{"compound": "AgXeI", "space_group": "No. 129", "method": "r²SCAN+D4", "formation energy [eV per atom]": -0.22}
{"compound": "Ga-doped Si with a doping level of 10^20.22 cm⁻³ and a growth temperature of 1200 °C", "method": "VASP (PBEsol with hybrid band edges)", "log10 of the holes per cm³": 20.22, "acceptor level [eV]": 0.0431, "supersaturation [eV]": 0.107}
{"compound": "ThCl4", "space_group": "I41/a", "method": "DFT-r2SCAN", "formation energy [eV per atom]": -2.52, "experimental value": "formation enthalpy -1186.8 kJ/mol (tetragonal, 298 K)"}
{"compound": "4H-SiC, doped with 10^20.4 cm⁻³ Al, grown at 2200 °C with anion share 0.5 and 10^−1 bar of hydrogen, annealed at 1200 °C", "method": "VASP (PBEsol with hybrid band edges)", "remark": "hydrogen from H2 or its compound with the anion, whichever gives it the lower chemical potential", "log10 of the holes per cm³": 17.72, "acceptor level [eV]": 0.354, "supersaturation [eV]": 0.100}
{"compound": "Sr₃Ti₂Ta₂O₁₂", "space_group": "No. 155", "method": "DFT-HSE06", "calculated least direct gap [eV]": 3.54}
{"compound": "ZnSb₂O₆ (zinc antimonate)", "space_group": "No. 162", "method": "DFT-r2SCAN", "formation energy [eV per atom]": -1.52}
{"compound": "aluminum-doped 4H-SiC with a doping concentration of 10^17.5 cm⁻³, grown at 1850 °C, an anion share of 1 and a hydrogen pressure of 10^−1 bar", "method": "VASP (PBEsol with hybrid band edges)", "remark": "hydrogen from H2 or its compound with the anion, whichever gives it the lower chemical potential", "log10 of the holes per cm³": 15.56, "log10 of the compensating charge per cm³": 13.89, "log10 of the solubility per cm³": 19.89, "supersaturation [eV]": -1.62}
{"compound": "Nb3Os", "space_group": "Fm-3m", "method": "DFT-r2SCAN", "volume [Å³ per atom]": 16.7, "experimental value": "Nb3Os (Pm-3n): volume 16.79 Å³/atom (diffraction)"}
{"compound": "SrLu11Ir12", "space_group": "P4/mmm", "method": "DFT-r2SCAN", "net magnetic moment [μB per atom]": 0.00}
{"compound": "PbAsO₃Cl", "space_group": "No. 148", "method": "r²SCAN with spin-orbit coupling", "spin splitting at the valence edge in r2SCAN [meV]": 0.000, "Rashba coefficient of the valence edge in r2SCAN [eV Å]": 0.00, "spin splitting at the conduction edge in r2SCAN [meV]": 0.000, "Rashba coefficient of the conduction edge in r2SCAN [eV Å]": 0.00, "valley splitting of the valence edge in r2SCAN [meV]": 0.000}
{"compound": "BaCaSiSeS3", "space_group": "Pnma", "method": "r²SCAN+U ΔSCF, scaled to measurement", "estimated energy of Eu²⁺'s lowest 4f-5d absorption [eV]": 2.79}
{"compound": "Al₃Ga₃₃N₃₆ containing barium as an impurity", "method": "HSE06 momentum matrix elements and transition energies", "radiative electron capture coefficient [10⁻¹³ cm³/s]": 0.138}
{"compound": "MgSc₂O₄", "space_group": "No. 227", "system": "ion: Mg, by: vacancy", "method": "the learned potential PET-MAD (on structures that it relaxed and DFT didn't)", "migration barrier for Mg by vacancies, by a learned potential [eV]": 0.54, "migration barrier for Mg by vacancies in all three directions, by a learned potential [eV]": 0.54}
{"compound": "Sr3GaP3", "space_group": "Cmce", "method": "r²SCAN+rVV10", "net magnetic moment [μB per atom]": 0.00}
{"compound": "Tb₂ErNi₂", "space_group": "No. 12", "method": "DFT-r2SCAN", "states at Fermi level [per eV per atom]": 0.778}
{"compound": "Cs2Cd2O3", "space_group": "C2/m", "system": "(11-2) surface", "method": "r²SCAN+rVV10", "surface energy [J/m²]": 0.61}
{"compound": "Al₄₂In₆N₄₈ containing sulfur as an impurity", "method": "HSE (32% exact exchange)", "energy over the unstrained binaries [meV per cation]": 69}
{"compound": "(101) Ba₂AuAl surface", "space_group": "No. 11", "method": "DFT-r2SCAN", "work function [eV]": 2.38}
{"compound": "ZnSc₂Ga₂O₇", "space_group": "No. 186", "method": "DFT-r2SCAN", "formation energy [eV per atom]": -2.74}
{"compound": "(001) Cs₂Zn₅O₆ surface", "space_group": "No. 22", "method": "r²SCAN+rVV10", "surface energy [J/m²]": 0.32}
{"compound": "Ti₅Ga₂C₄", "space_group": "No. 166", "system": "Heᵢ defect", "method": "DFT-r2SCAN", "binding energy of one added He atom [eV]": -1.29, "volume that one added He atom takes up [Å³]": 1.6, "change of the cell's net moment with one He atom added [μB]": 0.00}
{"compound": "Rb₂Mo₂O₇ (rubidium dimolybdate)", "space_group": "No. 15", "method": "DFT-r2SCAN", "volume [Å³ per atom]": 19.5, "experimental value": "Rb2Mo2O7 (Ama2): volume 17.76 Å³/atom (293 K, diffraction)"}
{"compound": "Pd3ThSe4", "space_group": "P42/mmc", "method": "r²SCAN+rVV10", "formation energy [eV per atom]": -0.94}
{"compound": "Os3IrB4", "space_group": "Amm2", "method": "DFT-r2SCAN", "net magnetic moment [μB per atom]": 0.00}
{"compound": "Ge-doped BAs (10^19.6 cm⁻³) grown at 900 °C with an anion share of 0.35", "method": "VASP (PBEsol with hybrid band edges)", "log10 of the holes per cm³": 19.51, "log10 of the solubility per cm³": 18.18, "supersaturation [eV]": 0.643}
{"compound": "ordered Rb₀.₅Na₀.₅AlSi", "space_group": "No. 129", "method": "DFT-r2SCAN", "formation energy [eV per atom]": -0.13}
{"compound": "CdClF", "space_group": "No. 129", "method": "r²SCAN+rVV10", "calculated least direct gap [eV]": 3.26}
{"compound": "Zr2Cu3P4", "space_group": "Pm", "method": "DFT-r2SCAN", "volume [Å³ per atom]": 16.6}
{"compound": "(102) CuZnS₂ surface", "space_group": "No. 122", "method": "DFT-r2SCAN", "work function [eV]": 6.04}
{"compound": "C-terminated 3C-SiC(111) surface functionalized with a 1:1:1 CN/F/P monolayer at a strain of −0.7%", "method": "DFT-PBEsol", "remark": "counted from the hydrogen-terminated face", "added surface stress [N/m]": -4.41}
{"compound": "Rh₂SnSbP₂", "space_group": "No. 4", "method": "the learned potential PET-MAD, at its own relaxed structure and not DFT's", "volume in a learned potential, at its own relaxed structure [Å³ per atom]": 18.61, "formation energy in a learned potential, at its own relaxed structures [eV per atom]": -0.589, "energy above rivals in a learned potential, at its own relaxed structures [meV per atom]": 19}
{"compound": "SrPtP", "space_group": "No. 187", "method": "DFT-r2SCAN", "net magnetic moment [μB per atom]": 0.00}